DFT results

formula  space group  theory  predicted energy of the 5d–4f luminescence of Ce³⁺ [eV]
monoclinic Tl3GdI6  C2  an estimate of Ce³⁺'s light (PBEsol ΔSCF and a learned potential's force constants, scaled to measurement)  3.26